Task: estimate the r2SCAN+SOC result for zinc-blende ZnPo.
Answer: cell volume per atom 32.1 Å³ per atom
Experimentally, it has a volume of 31.39 Å³/atom (diffraction).

Task: estimate the DFT (r2SCAN) result for TaCu (space group P21/m).
Answer: cell volume per atom 14.8 Å³ per atom

Task: estimate the MEAM (force field) result for Mn4Ni5 (space group I4/mmm) ((001) in-plane biaxial strain of -1.5%) (remark: not the ground state).
Answer: cell volume per atom 11.5 Å³ per atom

Q: What does hybrid DFT (HSE06) give for RhNiAl (space group P3m1) (remark: doubtful)?
A: The cell volume per atom is 13.3 Å³ per atom.

Q: What does SevenNet-l3i5 (machine-learned potential) give for Co3Ga (space group Pm-3m) ((001) in-plane biaxial strain of +1%)?
A: The cell volume per atom is 11.6 Å³ per atom.

Task: estimate the DFT (r2SCAN) result for YWO4 (space group Cmmm) ((010) in-plane biaxial strain of +3%).
Answer: cell volume per atom 13.6 Å³ per atom

Q: What does rev-vdW-DF2 give for WVS4 (space group Cmm2)?
A: The cell volume per atom is 17.6 Å³ per atom.

Task: estimate the DFT (r2SCAN) result for CsRbSnF6 (space group P312).
Answer: cell volume per atom 23.2 Å³ per atom

Q: What does PET-OMat-S (machine-learned potential) give for Sn3Pb3S2Te4 (space group Pm) (-0.5% uniaxial strain along [100])?
A: The cell volume per atom is 31.9 Å³ per atom.

Task: estimate the SevenNet-l3i5 (machine-learned potential) result for CaCrRh2 (space group P4/mmm) (under 9 GPa).
Answer: cell volume per atom 15.4 Å³ per atom

Task: estimate the DFT (r2SCAN) result for cubic perovskite SrSiO3 ((001) in-plane biaxial strain of -0.5%).
Answer: cell volume per atom 9.8 Å³ per atom
As measured, unstrained SrSiO3 (C2/c) has a volume of 14.92 Å³/atom (293 K, diffraction).

Task: estimate the LAK result for TiO2 (space group P63/mmc).
Answer: cell volume per atom 24.8 Å³ per atom
In the lab, TiO2 (P42/mnm) shows a volume of 10.41 Å³/atom (diffraction).

Task: estimate the PET-OMAD-S (machine-learned potential) result for NiPtBi3 (space group P21/m).
Answer: cell volume per atom 22.9 Å³ per atom

Q: What does DFT-PBEsol give for CsICl6 (space group R-3)?
A: The cell volume per atom is 30.6 Å³ per atom.

Task: estimate the DFT (r2SCAN) result for NaLuCo4O8 (space group F-43m).
Answer: cell volume per atom 10.3 Å³ per atom

Task: estimate the PET-OMat-S (machine-learned potential) result for PdNi6Co2In3 (space group P3m1).
Answer: cell volume per atom 13.5 Å³ per atom

Task: estimate the AM05 result for AgNaAl2Te4 (space group I-4).
Answer: cell volume per atom 32.5 Å³ per atom

Q: What does DFT (r2SCAN) give for ScCoTiSi2 (space group C2/m) (+3% biaxial strain in the (100) plane)?
A: The cell volume per atom is 15.4 Å³ per atom.

Task: estimate the DFT (LDA) result for CV2 (space group P-3m1) ((11-20) in-plane biaxial strain of +2%).
Answer: cell volume per atom 10.7 Å³ per atom
As measured, unstrained CV2 (Pbcn) has a volume of 10.99 Å³/atom (diffraction).

Q: What does DFT-PBEsol give for YScAu2Cd2 (space group P4/mmm) ((110) in-plane biaxial strain of -3%)?
A: The cell volume per atom is 19.5 Å³ per atom.

Task: estimate the PET-OMat-S+D3(BJ) (machine-learned potential) result for C6H8I4Hg2N2 (space group P-1).
Answer: cell volume per atom 17.5 Å³ per atom

Task: estimate the PET-MAD-S 1.6 (machine-learned potential) result for Hf8Zn (space group I4/mmm) (under 1 GPa).
Answer: cell volume per atom 21.0 Å³ per atom

Q: What does DFT-PBEsol give for MgHg2Te3 (space group Cmc21)?
A: The cell volume per atom is 34.2 Å³ per atom.

Task: estimate the r2SCAN+D3(BJ) result for C2H6Te6 (space group P21/c).
Answer: cell volume per atom 21.5 Å³ per atom